According to optB86b-vdW, Al2MnO4 spinel in Fd-3m has an a-axis length of 8.227 Å. In experiments on Al2MnO4 (Fd-3m), a = 8.271 Å (spinel).
At the HSE06 hybrid DFT level, tetragonal Mn2B shows an a-axis length of 5.383 Å and a c of 4.684 Å. In experiments on it, a = 5.148, c = 4.208 Å (CuAl2 type, X-ray diffraction).
At the r2SCAN meta-GGA level, D022 Ni3V shows an a-axis length of 3.495 Å and a c of 7.147 Å. Experiment gives Ni3V (I4/mmm) a = 3.522, c = 7.184 Å (diffraction).
According to BLYP, β-SeCl4 (remark: it relaxed far from the starting structure) has an a-axis length of 26.957 Å, a b lattice parameter of 15.758 Å, a c of 25.378 Å and a beta of 119.41 deg.
According to revPBE, anti-CdI2-type Ta2C has an a-axis length of 3.132 Å and a c of 4.978 Å. In experiments on it, a = 3.097, c = 4.94 Å.
At the AM05 level, α-quartz-type GaAsO4 in P3121 shows an a-axis length of 5.076 Å and a c of 11.517 Å. Measurements on GaAsO4 (P3121) find a = 4.997, c = 11.386 Å (experimental value quoted from Cambon et al.).
According to BEEF-vdW, cubic Laves phase Ir2Y has an a-axis length of 7.602 Å. Measurements on it find a = 7.524 Å (C15 Cu2Mg type).
At the r2SCANh level, epsilon-SnCu3 in Cmcm shows an a-axis length of 5.344 Å, a b lattice parameter of 48.457 Å and a c of 4.321 Å. Measurements on SnCu3 (Cmcm) find a = 5.521, b = 47.781, c = 4.334 Å (293 K, diffraction, on the paper's own axes).
According to DFT (PBE), rhombohedral LuNaS2 in R-3m has an a-axis length of 3.905 Å and a c of 20.027 Å. Experiment gives LuNaS2 (R-3m) a = 3.891 Å (X-ray diffraction).
At the BEEF-vdW level, cubic Na3Si17 in Fd-3m shows an a-axis length of 14.766 Å. In experiments on it, a = 14.717 Å (single crystal, X-ray diffraction from).
At the HSE06+D3 level, scacchite (MnCl2) (remark: D3 may have made this false) shows an a-axis length of 3.658 Å and a c of 17.208 Å. Experiment gives it a = 3.711 Å (hexagonal).
At the r2SCAN meta-GGA level, monoclinic AlCl3 in C2/m shows an a-axis length of 5.972 Å, a b lattice parameter of 10.331 Å, a c of 6.370 Å and a beta of 107.29 deg. In the lab, it shows a = 5.914, b = 10.234, c = 6.148 Å (diffraction structure refinement, on the paper's own axes).
According to HSE06 hybrid DFT, Ba2Cu3O4Cl2 in I4/mmm has an a-axis length of 5.508 Å and a c of 14.169 Å. Experimentally, Ba2Cu3O4Cl2 (I4/mmm) has a = 5.514, c = 13.824 Å (polycrystal, 298 K, XRD Rietveld refinement).
According to r2SCANh, BaH2 in Pnma has an a-axis length of 6.806 Å, a b lattice parameter of 4.147 Å and a c of 7.867 Å. As measured, it has a = 6.792, b = 4.168, c = 7.858 Å (diffraction, on the paper's own axes).
At the BEEF-vdW level, orthorhombic Mn3B4 in Immm shows an a-axis length of 2.952 Å, a b lattice parameter of 3.000 Å and a c of 12.701 Å. Measurements on it find a = 2.96, b = 3.032, c = 12.86 Å (diffraction, on the paper's own axes).
According to MS2, Tm2ZnS4 in Pnma has an a-axis length of 13.289 Å, a b lattice parameter of 7.724 Å and a c of 6.234 Å. Experimentally, it has a = 13.308, b = 7.769, c = 6.285 Å (diffraction, on the paper's own axes).